Task: estimate the HSE06@PBE result for PbSnF4 (C2221) (-1% biaxial strain in the (010) plane).
Answer: calculated band gap 4.09 eV
Experimentally, unstrained PbSnF4 (fluorite, Fm-3m) has a band gap of 3.5 eV (quenched to room temperature).

Q: What does DFT-PBEsol give for ordered Sn$_{0.5}$Si$_{0.5}$O$_2$ (Cmmm) (biaxially strained by -1% in the (001) plane)?
A: The calculated smallest direct gap is 2.242 eV.

Task: estimate the GFN1-xTB (tight binding) result for ordered Ge$_{0.375}$Si$_{0.625}$ (Amm2) (biaxially strained by -1% in the (100) plane).
Answer: energy relative to the unstrained cell 2.222 meV/atom and mean in-plane stress, positive in tension -1.564 GPa

Task: estimate the DFT-PBE result for SrFeO$_2$ (P4/mmm) (using the CaFeO$_2$ cell parameters).
Answer: net magnetic moment 0.76 μB per atom

Q: What does DFT-PBE give for Pb$_6$S$_5$Se (P$\bar{3}$m1) (biaxially strained by +4.5% in the (0001) plane)?
A: The strain normal to the (0001) plane is -4.570 %.

Task: estimate the GFN1-xTB (tight binding) result for In4SbP3 (P-43m) (+1.6% biaxial strain in the (001) plane).
Answer: lowest optical phonon at the zone centre (negative if imaginary) 27.05 cm⁻¹

Task: estimate the rSCAN result for SiGe (Pmma).
Answer: lowest optical phonon at the zone centre (negative if imaginary) 108.5 cm⁻¹

Q: What does GW (G0W0@PBE) give for BiOF (R$\bar{3}$m)?
A: The calculated band gap is 4.05 eV.
Measurements on BiOF (matlockite (PbFCl) type, P4/nmm) find a band gap of 3.6 eV.

Q: What does DFT-PBEsol give for Al4PSbAs2 (I-4) (+1.6% biaxial strain in the (001) plane)?
A: The volume is 24.1 Å³ per atom.

Q: What does PET-MAD-S 1.6 (machine-learned potential) give for TiTa$_2$N$_3$ (I4/mmm)?
A: The elastic constant C44 is 72.45 GPa, the Poisson's ratio (Hill average) is 0.314, the longitudinal speed of sound in a polycrystal is 5.887 km/s, the transverse speed of sound in a polycrystal is 3.068 km/s and the elastic Debye temperature is 468.2 K.

Q: What does PBE+D3(BJ) give for α-quartz SiO$_2$ (P3$_2$21)?
A: The volume is 12.6 Å³ per atom.
As measured, it has a volume of 12.58 Å³/atom (diffraction).

Q: What does DFT-PBE give for sinoite (Si$_2$N$_2$O)?
A: The formation energy is -1.61 eV per atom.
As measured, it has a formation enthalpy of -888 kJ/mol (powder, 298.15 K, Knudsen-cell mass spectrometry).